{"compound": "La2HPO2", "space_group": "Cmcm", "system": "gap: G0W0, wavelength: 193, period: 100, width: 30, height: 150", "method": "Meep, on r2SCAN+D4 with the gap of G0W0@r2SCAN", "wire-grid extinction ratio at 193 nm [dB]": 28.8, "wire-grid transmittance at 193 nm [%]": 29}
{"compound": "4H-GaN", "space_group": "P6_3mc", "method": "Boltzmann equation in r2SCAN", "share of the lattice thermal conductivity that is tunnelling between modes at 300 K by the Boltzmann equation in r2SCAN [%]": 0.00, "ratio of the best direction's lattice thermal conductivity to the worst's at 300 K by the Boltzmann equation in r2SCAN": 1.16, "lattice thermal conductivity in its worst direction at 300 K by the Boltzmann equation in r2SCAN [W/(m K)]": 158.30, "mean width of the phonons, as a share of their frequency, at 300 K by the Boltzmann equation in r2SCAN [%]": 0.20, "mean lattice thermal conductivity in r2SCAN at 300 K [W/(m K)]": 175.2, "experiment": "GaN (phase not stated): thermal conductivity 2.3 W/(cm K), or 230 W/(m K) (single crystal, 298 K, freestanding, 200 um thick, steady-state four-probe)"}
{"compound": "AgAt", "space_group": "F-43m", "method": "r2SCAN+rVV10", "bulk modulus [GPa]": 30}
{"compound": "CaAuGa", "space_group": "Pnma", "method": "r²SCAN", "volume [Å³/atom]": 21.2, "experiment": "volume 21.31 Å³/atom (diffraction)"}
{"compound": "VCr3Si", "space_group": "R3m", "system": "(10-11) slab", "method": "r²SCAN", "remark": "may be polar", "surface energy [J/m2]": 2.65}
{"compound": "ordered BeTe0.8Se0.2", "space_group": "R3m", "method": "r2SCAN+rVV10", "shear modulus [GPa]": 45, "Young's modulus [GPa]": 109}
{"compound": "(OF2)(SF6)", "space_group": "P-1", "method": "r2SCAN+rVV10", "shear modulus [GPa]": 5, "Young's modulus [GPa]": 12}
{"compound": "Sr2CdSb2", "space_group": "Cmc21", "method": "r2SCAN+rVV10", "bulk modulus [GPa]": 35}
{"compound": "ordered In2Ga2Ge0.5Si0.5Te4", "space_group": "P-4", "system": "temperature: 600, bands: hse06, carriers: electrons, doping: 19", "method": "AMSET without the carriers' screening of phonons (r2SCAN's bands fitted to HSE06's, with spin-orbit coupling)", "share of polar phonons in the pure crystal's scattering of electrons at 600 K [%]": 94, "rate at which polar phonons scatter electrons in the pure crystal at 600 K [per ps]": 37.2, "conductivity with 10¹⁹ electrons per cm³ at 600 K by AMSET [S/cm]": 230, "Seebeck coefficient with 10¹⁹ electrons per cm³ at 600 K by AMSET [μV/K]": -231}
{"compound": "CdI2-type PdTe2", "method": "optB86b-vdW", "exfoliation energy [meV/Å²]": 45.6}
{"compound": "Ba4SrO4", "space_group": "I4/m", "method": "r²SCAN", "contrast of the reflectance between polarisations at 555 nm [points]": 11}
{"compound": "Ba2Sr2P2O", "space_group": "I4/mmm", "method": "r2SCAN+rVV10", "computed band gap [eV]": 0.87}
{"compound": "CsLaIn4I8", "space_group": "P1", "method": "DD-RSH-CAM with spin-orbit coupling", "computed band gap [eV]": 2.87}
{"compound": "MoSiSe2S2", "space_group": "P3m1", "method": "a fit to the RPA's screening (on r2SCAN's bands)", "inverse range of the screening [Å⁻¹]": 1.32}
{"compound": "Na7Ca2Pd", "space_group": "Cmcm", "system": "(101) surface", "method": "r²SCAN", "surface energy [J/m2]": 0.34}
{"compound": "Ni3MnO4", "space_group": "Pm-3m", "method": "r2SCAN+U", "largest atomic moment [μB]": 4.16, "magnetisation [T]": 0.00, "lead of parallel spins over the best other order [meV per magnetic atom]": -84}